Calculations on ordered ZnS₀.₄Se₀.₆ [R3m, #160] with M08-HX yield a calculated band gap of 5.1 eV. In experiments on ZnS0.4Se0.6 (alloy, F-43m), the band gap is 2.83 eV (film, optical transmittance).